crystal  symmetry  case  method  result  observed
HfTiN2  P63/mmc  (10-12) surface  r2SCAN  surface energy 2.0 J/m²  -
MgPdTeO6  P42nm  -  r2SCAN  shear modulus 90 GPa; Young's modulus 232 GPa  -
η-Fe5Si3(10-10) surface  -  -  r2SCAN  surface energy 2.2 J/m²  -
CsY3Te4 (cesium yttrium telluride)  R3m  -  r²SCAN+rVV10  density 5.61 g/cm³; energy above competing phases 18 meV/atom; cohesive energy 4.59 eV/atom; states at Fermi level 0.32 per eV per atom  -
Ba4Be4Ge19 (barium beryllium germanide)  I-43m  (100) surface  r2SCAN  ionization potential 3.8 eV  -
Ag2CdSiS4  P21  -  HSE06  computed least direct gap 2.34 eV; computed band gap with spin-orbit coupling 2.33 eV  Ag2CdSiS4 (Pmn21): band gap 2.56 eV (powder, diffuse reflectance)
AuScO2  R-3m  -  HSE06  computed least direct gap 2.95 eV; computed band gap with spin-orbit coupling 2.69 eV; density 8.23 g/cm³; energy above competing phases 18 meV/atom  -
La2Si2O7  P21/c  -  HSE06  net magnetic moment 0.0 μB per atom  -
InAlOTe2  Cm  -  r²SCAN+rVV10  volume 30 Å³ per atom  -
IrPt3Si2  P-4m2  -  r2SCAN  volume 15 Å³ per atom  -
Ni8Ir18Au intermetallic  Immm  (110) surface, treated as non-magnetic  r2SCAN  surface energy 2.1 J/m²  -
Ti2Ir3Zn intermetallic  C2/m  -  PBEsol  volume 14 Å³ per atom  -